Simulation summary

formula	space group	system	experiment	method	result
CaAu₅	No. 216	-	-	r²SCAN+rVV10	atomic volume 19.4 Å3/atom
ZrNF	No. 62	-	-	hybrid DFT (HSE06)	computed VBM–CBM gap 4.65 eV
LiNb2Se4	P-3m1	-	-	DFT (r2SCAN)	atomic volume 20.5 Å3/atom
orthorhombic perovskite LaInO₃	-	-	-	DFT (r2SCAN)	net magnetization 0.00 μ_B/atom
LiClO₂	No. 138	-	-	r²SCAN+rVV10	ρ 2.26 g cm⁻³; signed distance to the hull of all other phases (positive above) 252 meV atom⁻¹; cohesive energy Ec 3.00 eV atom⁻¹
β-ZnMoO₄	-	-	ZnMoO4 (P-1): volume 14.27 Å³/atom (diffraction)	r²SCAN+D4	atomic volume 10.8 Å3/atom
(001)-oriented Cs₂GeI₄ surface	No. 139	-	-	optB86b-vdW	ionization energy 4.47 eV
Si: silicon with 2 B added and 1 Si removed, structure 14bc1b	-	-	-	PBEsol	E − E_start 0.03 eV
Cu4CdIn	F-43m	-	-	DFT (r2SCAN)	atomic volume 14.5 Å3/atom
ZrTa₂WC₄	No. 65	H in an interstitial position	-	DFT (r2SCAN)	H–host binding energy for a single guest atom -1.50 eV; V(host + one H atom) − V(host) 4.4 Å3; change in the cell's net magnetic moment due to a single hydrogen interstitial 0.00 Bohr magnetons
NaAgO₂	No. 12	-	-	DFT (r2SCAN)	computed VBM–CBM gap 0.98 eV
CeZrSi₂	No. 11	-	-	DFT (r2SCAN)	ρ 5.81 g cm⁻³; signed distance to the hull of all other phases (positive above) 57 meV atom⁻¹; cohesive energy Ec 5.55 eV atom⁻¹; Fermi-level density of states 0.80 per eV per atom